revTPSS gives Zn3SiTe (space group No. 47) a density of states within about 0.2 eV of the Fermi level of 0.268 states/eV per atom. LDA gives FeCoB2 (space group No. 119) a density of states within about 0.2 eV of the Fermi level of 0.611 states/eV per atom, a spin polarisation near the Fermi level of -44.98 % and a largest spin moment on one atom of 1.475 μB. PBEsol gives Li4CaCdSn2 (space group No. 166) (with the lattice vectors of Li4CaCdGe2) a density of states within about 0.2 eV of the Fermi level of 0.192 states/eV per atom. WC predicts that AgBi2 (space group No. 191) has a density of states within about 0.2 eV of the Fermi level of 0.455 states/eV per atom and a mean Fermi velocity of 9.058 10⁵ m/s. r2SCAN gives Sr2RuTaO6 (space group No. 123) (+0.8% equibiaxial strain in (001)) a density of states within about 0.2 eV of the Fermi level of 0.198 states/eV per atom, a spin polarisation near the Fermi level of -80.73 %, a largest spin moment on one atom of 0.829 μB, an energy relative to the unstrained cell of 2.001 meV/atom and a mean in-plane stress, positive in tension of 3.465 GPa. PBEsol predicts that bct Sn (space group I4/mmm) (-1.2% biaxial strain in the (110) plane) has a density of states within about 0.2 eV of the Fermi level of 0.515 states/eV per atom, a mean Fermi velocity of 15.55 10⁵ m/s and a mean in-plane stress, positive in tension of -0.970 GPa. LDA predicts that WReSnSe6 (space group No. 8) (+2% equibiaxial strain in (001)) has a density of states within about 0.2 eV of the Fermi level of 0.361 states/eV per atom. PBEsol predicts that PbRhAs2 (space group No. 160) (at a pressure of 4 GPa) has a density of states within about 0.2 eV of the Fermi level of 0.562 states/eV per atom. PBEsol gives AgIn4AuSn4 (space group C2) a density of states within about 0.2 eV of the Fermi level of 0.435 states/eV per atom. r2SCAN+D3(BJ) predicts that ThPt2Ge2 (space group No. 129) (-1% equibiaxial strain in (001)) has a density of states within about 0.2 eV of the Fermi level of 0.358 states/eV per atom and a mean in-plane stress, positive in tension of -1.760 GPa. r2SCAN gives NiFe (space group No. 221) a density of states within about 0.2 eV of the Fermi level of 1.316 states/eV per atom, a spin polarisation near the Fermi level of -77.42 % and a largest spin moment on one atom of 3.131 μB. Experiment gives NiFe (alloy, Fm-3m) an ordered moment of 2.6 μB (for Fe, neutron diffuse scattering). LDA predicts that FePtNi (space group No. 156) ((0001)-plane biaxial strain: +3%, cell clamped out of plane) has a density of states within about 0.2 eV of the Fermi level of 0.945 states/eV per atom, a mean Fermi velocity of 3.665 10⁵ m/s, a spin polarisation near the Fermi level of -59.93 %, a largest spin moment on one atom of 2.838 μB, an energy relative to the unstrained cell of 39.01 meV/atom and a mean in-plane stress, positive in tension of 15.57 GPa. r2SCAN+rVV10 predicts that Nb5VN3 (space group No. 8) (+0.75% equibiaxial strain in (001)) has a density of states within about 0.2 eV of the Fermi level of 0.429 states/eV per atom. r2SCAN+rVV10 predicts that AlBNSb (space group No. 25) has a density of states within about 0.2 eV of the Fermi level of 0.226 states/eV per atom and a mean Fermi velocity of 7.643 10⁵ m/s. PBE predicts that ZrMoNiSi2 (space group I-4m2) has a density of states within about 0.2 eV of the Fermi level of 0.737 states/eV per atom, an elastic constant C11 of 163.7 GPa, an elastic constant C12 of 167.5 GPa, an elastic constant C13 of 147.1 GPa, an elastic constant C33 of 262.2 GPa and an elastic constant C44 of 61.11 GPa. PBE gives L12 NbCo3 a density of states within about 0.2 eV of the Fermi level of 1.022 states/eV per atom, a mean Fermi velocity of 2.560 10⁵ m/s, a shear modulus (Hill average) of 130.1 GPa, a Young's modulus (Hill average) of 329.7 GPa, an elastic constant C11 of 362.2 GPa and an elastic constant C12 of 173.3 GPa. LDA gives MnS (manganese sulfide) (space group No. 225) (remark: not the ground state) a density of states within about 0.2 eV of the Fermi level of 0.575 states/eV per atom, a mean Fermi velocity of 6.069 10⁵ m/s, a spin polarisation near the Fermi level of -18.82 % and a largest spin moment on one atom of 4.155 μB. In the lab, MnS (Fm-3m) shows an ordered moment of 5 μB (α, for Mn, 4.2 K). PBEsol gives RuCo2Si6 (space group No. 164) (uniaxial strain ∥ [0001]: +3%) a density of states within about 0.2 eV of the Fermi level of 0.328 states/eV per atom, an energy relative to the unstrained cell of 5.390 meV/atom and a uniaxial stress, positive in tension of 3.495 GPa. PBEsol predicts that Cu2NiSn (space group No. 63) (+1% equibiaxial strain in (001)) has a density of states within about 0.2 eV of the Fermi level of 0.470 states/eV per atom. r2SCAN predicts that Pb5C4Ge (space group No. 160) (at a pressure of 1.5 GPa) has a density of states within about 0.2 eV of the Fermi level of 0.180 states/eV per atom. WC predicts that TaNbAsP (space group Imm2) (+4.5% shear strain between [001] and [010]) (remark: doubtful) has a density of states within about 0.2 eV of the Fermi level of 0.128 states/eV per atom. r2SCAN predicts that Li2CdPb (space group No. 225) has a density of states within about 0.2 eV of the Fermi level of 0.322 states/eV per atom. PBE predicts that GeGa2Se2Te2 (space group No. 119) (with the lattice vectors of GeSb2Se2Te2) has a density of states within about 0.2 eV of the Fermi level of 0.537 states/eV per atom. optB88-vdW gives WP (space group P-6m2) a density of states within about 0.2 eV of the Fermi level of 0.407 states/eV per atom and a mean Fermi velocity of 6.440 10⁵ m/s.